Calculated properties

r²SCAN+rVV10 predicts that C15 CaPt2 has a volume of 18 Å³/atom.

hybrid DFT (HSE06) predicts that ZrSeS (P21/m, #11) has a calculated least direct gap of 1.50 eV.

DFT (r2SCAN) gives half-Heusler ZrIrAs a shear modulus of 68 GPa and a Young's modulus of 179 GPa.

r²SCAN+D4 predicts that monoclinic niobium ditelluride (C2/m, #12) has a net magnetic moment of 0.0 μB/atom.

DFT (r2SCAN) gives Sr24Hf5MoO36 (1-20) (P-3, #147) a surface energy of 0.9 J/m2.

DFT (r2SCAN) predicts that ordered Hg0.25Zn0.75O (Pm, #6) has a density of 7.33 g/cm³, an energy above competing phases of 79 meV/atom and a cohesive energy of 3.28 eV/atom.

DFT (r2SCAN) predicts that Sr2Rh3 (010) (Cmce, #64) has an adsorption energy of H by r2SCAN of -0.767 eV, an adsorption energy of CO by r2SCAN of -3.13 eV and an adsorption energy of H less that of CO by r2SCAN of 2.36 eV.

hybrid DFT (HSE06) gives GaAl7O12 (R-3) a calculated band gap with spin-orbit coupling of 7.46 eV, a density of 4.35 g/cm³ and an energy above competing phases of 9 meV/atom.

DFT (r2SCAN) gives Sr5Mo2N7 (P-1) a formation energy of -1.1 eV/atom.

DFT (r2SCAN) predicts that a Vac_N⁰ center in Y2HfN3 (P-3m1, #164) (N-rich) has a formation energy of 4.4 eV.

r²SCAN+U gives Ca3Mo2O7 (Cc, #9) a free energy of adsorbed OH of -0.87 eV, an overpotential of oxygen evolution of 1.89 V, a free energy of the step from OH to O of -0.05 eV and a distance from 1.6 eV of the free energy of the step from OH to O of 1.65 eV.

an estimate of Ce³⁺'s light (r²SCAN+U ΔSCF and a learned potential's force constants) gives thortveitite-type calcium pyroarsenate (remark: in a strongly distorted host) an estimated Stokes shift of Ce³⁺ of 0.19 eV and an estimated width of each of Ce³⁺'s two emission bands at 300 K of 186 meV.

DFT (r2SCAN) predicts that Sc8In7RhF48 (R-3, #148) has a formation energy of -3.5 eV/atom.

DFT (r2SCAN) predicts that Ba3InAs3 (Pnma, #62) has a density of 5.24 g/cm³, an energy above competing phases of -38 meV/atom and a cohesive energy of 3.67 eV/atom.

BEEF-vdW against the same mixture relaxed again predicts that Ag6InSb (Pmm2) (compare: mixture) has an energy in BEEF-vdW above the mixture of its competing phases of 30 meV per atom.

DFT (r2SCAN) predicts that Mn6AlGe (113) (P4/mmm, #123) has a surface energy of 1.6 J/m2.

DFT (r2SCAN) predicts that the (001) surface of Bi3AlTa12O36 (Cm) has a surface energy of 1.0 J/m2.

DFT (r2SCAN) predicts that LuNb2B4 (Immm, #71) has a density of 8.55 g/cm³, an energy above competing phases of 42 meV/atom, a cohesive energy of 6.75 eV/atom and a states at Fermi level of 0.22 per eV per atom.

r²SCANh predicts that LuGa28Al3O48 (P1) has a calculated band gap of 4.2 eV.

an optimally tuned hybrid (PBE-based, with a spin-orbit correction) predicts that Rb2SiTe5 (I4/mcm) has a calculated excess of the least direct gap over the band gap, by the optimally tuned hybrid of 0.00 eV.

DFT (r2SCAN) predicts that Ag24MnSb7O32 (C2, #5) has a shear modulus of 21 GPa and a Young's modulus of 59 GPa.

DFT (r2SCAN) predicts that Hf2Ga3Al (Cmmm) has a calculated band gap of 0.0 eV.

r²SCAN+rVV10 predicts that Nd3Ir (Pnma) (remark: 4f moments left out) has a net magnetic moment of 0.1 μB/atom.

DFT (r2SCAN) gives LiNbO3-type PbZnO3 (R3c, #161) a formation energy of -1.2 eV/atom.